Simulation summary

| Crystal | Space group | Case | measured | Functional | Average volume per atom [Å^3/atom] |
|---|---|---|---|---|---|
| tetragonal YSc₂InP | P4/mmm, no. 123 | - | - | SevenNet-0 (machine-learned potential) | 25.6 |
| Cu3AsSe4 | P-43m | - | - | PET-OMat-S (machine-learned potential) | 22.1 |
| tetragonal AgPbSeF | P4/nmm, no. 129 | +2% equibiaxial strain in (001) | - | PET-OMAD-S (machine-learned potential) | 19.7 |
| tetragonal Ta₄Ir₅Sb₅ | I-4, no. 82 | - | - | MACE-MPA-0+D3(BJ) (machine-learned potential) | 20.7 |
| hexagonal BN | P-6m2, no. 187 | [1-100] axis strained uniaxially by +1% | unstrained BN (F-43m): volume 5.91 Å³/atom (diffraction) | rev-vdW-DF2 | 8.9 |
| rhombohedral Co₃Ga₂Al₂ | R-3m, no. 166 | - | - | GGA-PBEsol | 12.6 |
| PbSnS2 | Amm2 | - | - | r2SCAN+rVV10 | 24.8 |
| hexagonal SbCl₅ | P6₃/mmc, no. 194 | at a pressure of 1 GPa | SbCl5 (P63/mmc) at ambient pressure: volume 31.50 Å³/atom (diffraction) | HSE06+D3 | 29.8 |
| CoPtPd2Si5 | P3m1 | +1.5% uniaxial strain along [0001] | - | HSEsol+SOC | 14.8 |
| tetragonal IrNi₂Si₆ | I4/mmm, no. 139 | - | - | MACE-MPA-0 (machine-learned potential) | 14.2 |
| tetragonal Ti₃Ir | P4/mmm, no. 123 | - | Ti3Ir (Pm-3n): volume 15.64 Å³/atom (diffraction) | LDA | 14.7 |
| hexagonal NbC₂ | P6/mmm, no. 191 | - | - | MS-B86bl | 9.1 |
| orthorhombic In₆PAs₅ | C222, no. 21 | +2% equibiaxial strain in (100) | - | GFN1-xTB (tight binding) | 28.1 |
| Co2PdPt2 | C2/m | - | - | GGA-PBEsol | 13.3 |
| tetragonal LaCuV₂O₇Cl | P4/mmm, no. 123 | - | - | GGA-PBEsol | 12.7 |
| NaCuI6 | P-1 | - | - | r²SCAN | 42.8 |
| monoclinic SbO₂IF₈ | P2₁/c, no. 14 | - | volume 14.60 Å³/atom (diffraction) | r2SCAN+D3(BJ)-ATM | 13.8 |
| triclinic Pb₂Sn₂HgTe₅ | P1, no. 1 | - | - | GGA-PBEsol | 31.1 |
| monoclinic Sn₃Ge₂Si₇ | Cm, no. 8 | [001] axis strained uniaxially by +2.4% | - | r²SCAN | 23.9 |
| trigonal MgPd₃Cu₂ | P-3m1, no. 164 | +4.5% equibiaxial strain in (10-10) | - | r2SCAN-L | 14.8 |
| cubic perovskite BaNbO₃ | - | +0.5% equibiaxial strain in (111) | unstrained BaNbO3 (Pm-3m): volume 13.18 Å³/atom (diffraction) | r²SCAN | 13.9 |
| WMo2Se4Te2 | P3m1 | +2.4% uniaxial strain along [11-20] | - | rev-vdW-DF2 | 23.1 |
| Ni3Fe | I4/mmm | - | Ni3Fe (Pm-3m): volume 11.14 Å³/atom (diffraction) | OFR2 | 10.6 |
| trigonal Cu₂C₂N₂TeSe | P3m1, no. 156 | - | - | r²SCAN | 21.6 |